Calculated properties

BaCuBSe3 [C2/m], at 6 GPa by DFT-LDA => computed bandgap energy 0.5 eV
orthorhombic Cu2In [Cmcm], pressure: 8 GPa by HISS => D(E) averaged from about 0.2 eV below to about 0.2 eV above EF 0.161 states/eV per atom
Au5Sn [R32] by HSE12 (remark: without LO-TO splitting) => top zone-centre optical mode 131 cm^-1
tetragonal AgCu2I4 [P-42m], biaxial ε∥ = +2.4%, (001) plane by r2SCAN meta-GGA => V/N 33 Å³ per atom
cubic HfNi3 [Pm-3m] by r2SCAN meta-GGA => mass density 11.67 g/cm³, average nearest-neighbor distance 2.613 Å, length of lattice vector a 3.695 Å, average distance from the Ni site to its 12 nearest neighbors 2.613 Å
2H-MoTe2 [P63/mmc], -3% biaxial strain in the (0001) plane by HSE06 hybrid DFT => computed bandgap energy 1.1 eV; vs experiment: unstrained MoTe2 (2H, P63/mmc): band gap = 0.88 eV (300 K, infrared measurement at ambient conditions)
tetragonal Pd5Pt [P4/mmm] by DFT-LDA => D(E) averaged from about 0.2 eV below to about 0.2 eV above EF 2.107 states/eV per atom
hexagonal Te2Se [P6_3mc], +1% uniaxial deformation along [1-100] by rVV10 => lowest ω_opt(Γ) (< 0 if imaginary) 22.48 cm^-1
cubic La4As [Pm-3m] by HSE06 hybrid DFT => computed bandgap energy 0.0 eV
hexagonal Ni6Ge2Si [P-62m] by DFT (PBEsol) => V/N 11 Å³ per atom
trigonal Ag3Al2GaS6 [P31m] by HSE06 hybrid DFT => computed bandgap energy 2.5 eV
rhombohedral BaSrI2Cl2 [R3m] by AFQMC => E_coh 3.884 eV atom⁻¹
Ta5Pd2 [I4/mmm] by HISS => D(E) averaged from about 0.2 eV below to about 0.2 eV above EF 0.653 states/eV per atom
tetragonal Rh3CuAl4 [P4/mmm] by optPBE-vdW => lowest ω_opt(Γ) (< 0 if imaginary) 85.09 cm^-1
monoclinic MgPb3S4 [C2/m] by DFT (PBEsol) (remark: doubtful) => ⟨ε∞⟩ 12.53, direction-averaged n(0) 3.540
BeH2 [I-42d], -2.4% uniaxial strain along [100] by HSE06 hybrid DFT => computed lowest direct band-gap energy E_dir 7.069 eV
rhombohedral MoPd3 [R-3m], shear strain of +2.25% between the [1-100] and [11-20] directions by DFT (PBEsol) => computed bandgap energy 0.0 eV
BaIrCl6 [R-3m] by r2SCAN meta-GGA => lowest ω_opt(Γ) (< 0 if imaginary) -39.15 cm^-1
rhombohedral Na2SrPbBr6 [R3] by PET-OMAD-S (machine-learned potential) => E_form -1.6 eV atom⁻¹
hexagonal WPd3 [P6_3/mmc] by HSE06 hybrid DFT => compression modulus 244 GPa
CaLaRu2Sn2 [P4mm], +3% biaxial strain in the (001) plane by r2SCAN meta-GGA => computed bandgap energy 0.0 eV
orthorhombic Au4CuSn [Cmmm] by DFT (PBEsol) (remark: doubtful) => electrical resistivity at 300 K 11 μΩ-cm
rhombohedral Hg2Ga2O5 [R3m] by HSE12 => V/N 13 Å³ per atom
tetragonal HfZr3Zn2 [P4mm] by DFT (PBEsol) (remark: without LO-TO splitting) => top zone-centre optical mode 190 cm^-1
rhombohedral Ge4SSeTe2 [R3m], biaxial ε∥ = -0.5%, (0001) plane by PET-OMat-S (machine-learned potential) (remark: without LO-TO splitting) => top zone-centre optical mode 234 cm^-1
beta-cristobalite-type GeO2 [I-42d], +1% biaxial strain in the (001) plane by evGW@r2SCAN => computed bandgap energy 7.9 eV; vs experiment: unstrained GeO2 (rutile, P42/mnm): band gap = 4.68 eV
rhombohedral ScAlN2 [R3m], pressure: 12 GPa by r2SCAN meta-GGA => lowest ω_opt(Γ) (< 0 if imaginary) 159.3 cm^-1, average lattice thermal conductivity at 300 K 86.62 W/(m K), in-plane (⊥ c) lattice thermal conductivity at 300 K 105.2 W/(m K), c-axis phonon thermal conductivity κph at T = 300 K 49.42 W/(m K), average κL at 300 K (isotopically pure) 86.69 W/(m K)
tetragonal TiRhCo2 [P4/mmm] by SOGGA11 => computed bandgap energy 0.0 eV
CdI2-type silicon disulfide, biaxial ε∥ = +3%, (0001) plane by MACE-MPA-0+D3(BJ) (machine-learned potential) (remark: without LO-TO splitting) => top zone-centre optical mode 465 cm^-1; vs experiment: unstrained SiS2 (bulk chain structure of edge-sharing tetrahedra, Ibam): highest zone-centre phonon = 630 cm⁻¹ (Raman)
Zr2B [R-3m] by r2SCAN meta-GGA (remark: without LO-TO splitting) => top zone-centre optical mode 735 cm^-1
rhombohedral potassium lanthanum sulfide [R-3m], +3% uniaxial deformation along [1-100] by HSE06 hybrid DFT => lowest ω_opt(Γ) (< 0 if imaginary) 86.54 cm^-1
monoclinic Ca2S5O [C2] by r2SCAN meta-GGA => hole effective mass (harmonic mean over directions) 0.738 m_e, frequency of the highest optical mode at Γ in the computed cell 662.7 cm^-1